DFT results

## cubic Bi12HfO20 (space group #197), +1.2% biaxial strain in the (001) plane
HSE06 results
calculated minimum direct band gap: 3.878 eV

## orthorhombic Ta2Co3NiSi4 (space group #21)
PBEsol+SOC results
net spin moment: 0.03 μB per atom

## cubic Hf3Pt (space group #223)
PBEsol results
bulk modulus B: 156 GPa

## GaAl3NAs3 (space group P3m1)
M06 results
calculated minimum direct band gap: 0.864 eV

## baddeleyite-type TiO2 (space group P21/c), +3% uniaxial strain along [010]
mBEEF results
calculated bandgap energy: 2.65 eV
experimental value: unstrained TiO2 (phase not stated): band gap = 3.2 eV (bulk)

## hexagonal Nb3GeO6 (space group #182)
optPBE-vdW results
atomic volume: 13.5 Å³/atom

## cadmium dolomite (MgCdC2O6), -1.5% uniaxial strain along [11-20]
PBEsol results
atomic volume: 10.3 Å³/atom
experimental value: unstrained MgCdC2O6 (R-3): volume = 10.30 Å³/atom (diffraction)

## trigonal Cd2MgSSe2 (space group #164)
PBEsol results
formation energy: -0.74 eV/atom

## tetragonal AgNaIn2Se4 (space group #121)
PET-OMat-S (machine-learned potential) results
VRH shear modulus G: 11.41 GPa
VRH Young's modulus: 30.95 GPa
elastic stiffness coefficient c11: 43.48 GPa
elastic stiffness coefficient c12: 32.66 GPa
elastic stiffness coefficient c13: 29.59 GPa
elastic stiffness coefficient c33: 51.59 GPa

## zinc-blende vanadium(II) sulfide
r2SCAN results
N(E) within ~0.2 eV of EF: 0.412 states/eV per atom
Fermi-surface average of vF: 4.800 10⁵ m/s
spin polarization near the Fermi level: -26.05 %
maximum site-projected spin moment: 2.174 μ_B

## SrLaGaO4 (space group I4mm), on the lattice of SrLaAlO4
r2SCAN results
electron effective mass: 0.64 mₑ

## Ag2TiSSe2 (space group Cmc21)
PET-OMAD-S (machine-learned potential) results
lowest zone-centre optic mode frequency (negative when imaginary): 31.28 cm^-1

## tetragonal ordered InP0.25Sb0.75 (space group #121)
HSE06 results
calculated bandgap energy: 0.46 eV

## rhombohedral CuN2 (space group #166)
r²SCAN+D3(BJ) results
density: 5.721 g cm⁻³
⟨dNN⟩: 2.051 Å
lattice parameter along the a axis: 3.349 Å
lattice parameter c: 8.206 Å
avg. NN distance at the N site (3 neighbors): 2.051 Å

## rhombohedral Mg2Hg3Zn2Se7 (space group #160)
SevenNet-0 (machine-learned potential) results
atomic volume: 27.6 Å³/atom

## SnGeTe3 (space group P-31m), -1% biaxial strain in the (0001) plane
r²SCAN+rVV10 results
N(E) within ~0.2 eV of EF: 0.349 states/eV per atom
E_strain: 1.795 meV atom⁻¹
average in-plane normal stress (+ tensile, − compressive): -0.775 GPa

## rhombohedral Pb2Zn2SSe3 (space group #160)
r2SCAN results
atomic volume: 28.5 Å³/atom

## orthorhombic ZrPdAl (space group #74)
EAM (force field) results
bulk modulus B: 140 GPa

## cubic NbAu7 (space group #225)
PBEsol results
atomic volume: 17.2 Å³/atom

## trigonal Co7Ni2Cu (space group #156), -2.4% uniaxial strain along [0001]
EAM (force field) results
E_strain: 5.483 meV atom⁻¹
uniaxial stress (tension positive): -6.516 GPa

## wurtzite-kesterite Ag2ZnSiS4, +1% uniaxial strain along [001]
PBEsol+D3 results
calculated bandgap energy: 1.85 eV
experimental value: unstrained Ag2ZnSiS4 (monoclinic, Pc): band gap = 3.28 eV (direct)

## rhombohedral RbPrO2 (space group #166)
PBEsol+U+SOC results
net spin moment: 0.49 μB per atom

## tetragonal SrRu2Ge2 (space group #139)
MS2 results
N(E) within ~0.2 eV of EF: 0.446 states/eV per atom

## Ge3Sn8C (space group P3m1), -1.5% biaxial strain in the (0001) plane
HSE06 results
N(E) within ~0.4 eV of EF: 0.099 states/eV per atom